Calculated properties

We ran r²SCAN on the Zr_{V} defect in NaCaVO4 (Cmcm) (1 of 4 replaced) and found that its lattice parameter a is 5.931 Å, its cell length b is 9.444 Å, its unit-cell edge length c is 7.149 Å, its average of the 4 shortest interatomic distances from the doping site is 1.951 Å and its relative change in volume per atom is 3.340 %.
When BaSrRhO3 (C2/m) is calculated with r²SCAN, the lattice parameter a is 13.73 Å, the cell length b is 3.861 Å and the unit-cell edge length c is 7.576 Å.
We ran r²SCAN on the S_{N} defect in SrHN (Cmcm) (1 of 16 replaced) and found that its lattice parameter a is 5.190 Å, its cell length b is 6.549 Å, its unit-cell edge length c is 5.496 Å, its ⟨d_NN⟩ at the dopant site is 1.877 Å and its relative change in volume per atom is 3.868 %.
When Ca3Co4Ga2 (C2/m) is calculated with r²SCAN, the lattice parameter a is 10.46 Å, the cell length b is 4.180 Å, the unit-cell edge length c is 8.141 Å, the mass per unit volume is 4.841 g cm⁻³, the mean nearest-neighbour distance is 2.579 Å and the lattice angle β of the conventional cell is 107.2 deg.
When In2PAs (P-6m2) is calculated with r²SCAN, the lattice parameter a is 3.915 Å, the unit-cell edge length c is 6.683 Å, the mass per unit volume is 6.280 g cm⁻³, the mean nearest-neighbour distance is 2.795 Å and the shortest interatomic distance d_min is 2.779 Å.
When PtSTe (C2/m) is calculated with r²SCAN+rVV10, the lattice parameter a is 12.06 Å, the cell length b is 3.815 Å and the unit-cell edge length c is 6.567 Å.
We ran r²SCAN on In16P2CAs13 (Amm2) and found that its lattice parameter a is 8.467 Å, its cell length b is 8.492 Å and its unit-cell edge length c is 24.19 Å.
We ran r²SCAN on O substituting for N (site 3 of 8) in Sc3InAl4N8 (Pm) (6.25% O) and found that its lattice parameter a is 7.814 Å, its cell length b is 3.283 Å, its unit-cell edge length c is 7.821 Å, its average of the 4 shortest interatomic distances from the doping site is 2.094 Å and its relative change in volume per atom is 0.591 %.
When the Si_{Pt} defect in L10 CoPt (1 of 16 replaced) is calculated with r²SCAN, the lattice parameter a is 2.655 Å, the unit-cell edge length c is 3.774 Å, the average of the 12 shortest interatomic distances from the doping site is 2.630 Å and the relative change in volume per atom is -0.308 %.
When Hf3S3Se2Te (R3) is calculated with HSE06+D3, the lattice parameter a is 6.424 Å, the unit-cell edge length c is 19.05 Å, the mass per unit volume is 6.709 g cm⁻³, the mean nearest-neighbour distance is 2.597 Å and the average interlayer spacing is 6.351 Å.
We ran r²SCAN on the Nb_{Ta} defect in a sheet of Hf2TaSSe5 (1 of 5 replaced) and found that its lattice parameter a is 3.651 Å, its cell length b is 19.08 Å, its height difference Δz between the highest and lowest atoms is 3.277 Å, its average of the 6 shortest interatomic distances from the doping site is 2.649 Å and its areal strain based on area per atom is 0.180 %.
When N substituting for O (5-fold site) in Ca6TiO8 (Fm-3m) (6.25% N) is calculated with HSE06 (remark: doubtful: the cells may be in different spin or electronic states, so their differences needn't come from the stated change), the lattice parameter a is 9.460 Å, the ⟨d_NN⟩ at the dopant site is 2.061 Å and the relative change in volume per atom is 0.804 %.
In the lab, CeSi (Pnma) shows a = 8.301, b = 3.966, c = 5.965 Å (295 K, neutron powder diffraction, on the paper's own axes) and a density of 5.694 g/cm³ (X-ray). When CeSi (Pnma) is calculated with PBEsol, the lattice parameter a is 8.108 Å, the cell length b is 3.835 Å, the unit-cell edge length c is 5.728 Å, the mass per unit volume is 6.274 g cm⁻³, the mean nearest-neighbour distance is 2.721 Å and the shortest interatomic distance d_min is 2.452 Å.
When the C_{P} defect in Zr4CuP (P4/mcc) (1 of 4 replaced) is calculated with r²SCAN, the lattice parameter a is 6.433 Å, the unit-cell edge length c is 5.358 Å, the average of the 10 shortest interatomic distances from the doping site is 2.666 Å and the relative change in volume per atom is -1.932 %.
We ran r²SCAN on Ra2SrPtO6 (Fm-3m) and found that its lattice parameter a is 8.653 Å.
When Si substituting for Ge in La4GeAs2 (I-42d) (1 in 4) is calculated with r²SCAN, the lattice parameter a is 9.281 Å, the unit-cell edge length c is 9.271 Å, the average of the 8 shortest interatomic distances from the doping site is 3.199 Å and the relative change in volume per atom is -0.111 %.